Within PET-MAD (a learned potential that was trained on r2SCAN), at its own relaxed structure and not DFT's, rock-salt ScN (space group Fm-3m) is found to have a ΔHf of -2.20 eV per atom. In experiments on it, the formation enthalpy is -284.5 kJ/mol (single crystal, 298 K).

Na6Si3OS8 (space group P21/c) was studied in vdW-DF3-opt2, where its ΔHf equals -1.25 eV per atom.

Within revPBE, CsCl-type GaRu is found to have a ΔHf of -0.26 eV per atom. In the lab, it shows a formation enthalpy of -70.8 kJ/mol (give or take 0.024, by direct synthesis calorimetry).

Within PBE0, monoclinic barium azide (space group P21/m, No. 11) is found to have a ΔHf of -0.11 eV per atom. In experiments on it, the formation enthalpy is -22.3 kJ/mol (298.15 K).

Within MS2, tetragonal holmium phosphate (space group I41/amd, No. 141) is found to have a ΔHf of -3.12 eV per atom. In experiments on it, the formation enthalpy is -3.406 eV/atom (powder, 298.15 K, oxide-melt solution calorimetry).

α-calcium tetraborate was studied in BLYP, where its ΔHf equals -2.72 eV per atom. Measurements on it find a formation enthalpy of -798.8 kcal/mol, or -2.887 eV/atom (single crystal, 298 K).

Within HSE06+D3, rock-salt strontium oxide (space group Fm-3m, No. 225) is found to have a ΔHf of -2.96 eV per atom. Experiment gives it a formation enthalpy of -592 kJ/mol (298 K).

Within hybrid DFT (HSE06), monoclinic GeP4Rb4S12 (space group C2/c, No. 15) is found to have a ΔHf of -0.76 eV per atom.

Within r2SCAN+rVV10, L12 Rh3Ta (space group Pm-3m, No. 221) is found to have a ΔHf of -0.65 eV per atom.

Within BLYP, monoclinic thallium(I) telluride (space group C2/c, No. 15) (remark: it relaxed far from the starting structure) is found to have a ΔHf of -0.38 eV per atom. In experiments on it, the formation enthalpy is -19.2 kcal/mol (298 K).

Within hybrid DFT (HSE06), Ni2SiO4 (space group Fd-3m) is found to have a ΔHf of -2.10 eV per atom. In the lab, it shows a formation enthalpy of -1390 kJ/mol, or -2.058 eV/atom (powder, 298.15 K).

rock-salt cobalt(II) oxide (space group Fm-3m, No. 225) was studied in DFT (PBEsol), where its ΔHf equals -0.65 eV per atom. In the lab, CoO (Fm-3m) shows a formation enthalpy of -237.9 kJ/mol.

natisite-type GeLi2O5Ti was studied in DFT (r2SCAN), where its ΔHf equals -2.53 eV per atom.

Within AM05, c-boron arsenide is found to have a ΔHf of -0.04 eV per atom.

V5Si3 (space group I4/mcm) was studied in optB88-vdW, where its ΔHf equals -0.50 eV per atom. In the lab, V5Si3 (I4/mcm) shows a formation enthalpy of -110.5 kcal/mol (298 K).

Within hybrid DFT (HSE06), rock-salt neodymium nitride is found to have a ΔHf of -1.43 eV per atom. As measured, it has a formation enthalpy of -327 kJ/mol (rock salt).

Within DFT (r2SCAN), alpha-diniobium carbide (space group Pnma, No. 62) is found to have a ΔHf of -0.59 eV per atom. Experiment gives Nb2C (phase not stated) a formation enthalpy of -45.4 kcal/mol (298 K).

CeRu4P12 (space group Im-3) was studied in r2SCAN+D3, where its ΔHf equals -0.81 eV per atom.

Within r2SCANh, UAl3 (space group Pm-3m) is found to have a ΔHf of -0.43 eV per atom. As measured, it has a formation enthalpy of -105.5 kJ/mol, or -0.2734 eV/atom (cubic, 298 K).

Within revPBE+D3, Rb(H2SeO3)(HSeO3) (space group P212121) is found to have a ΔHf of -1.03 eV per atom.

cubic zinc cobaltite (space group Fd-3m, No. 227) was studied in DFT (r2SCAN), where its ΔHf equals -1.50 eV per atom.

Within RPA, hexagonal Ge3Sc5 (space group P63/mcm, No. 193) (structure from r2SCAN relaxation) is found to have a ΔHf of -0.89 eV per atom.

Within r2SCAN0, monoclinic rubidium tetrachloroaurate (space group C2/c, No. 15) is found to have a ΔHf of -1.13 eV per atom. In the lab, RbAuCl4 (C2/c) shows a formation enthalpy of -614 kJ/mol (isoperibol solution calorimetry).

chalcopyrite zinc tin phosphide was studied in r2SCAN+D3, where its ΔHf equals -0.27 eV per atom. Experimentally, ZnSnP2 (I-42d) has a formation enthalpy of -86.6 kJ/mol.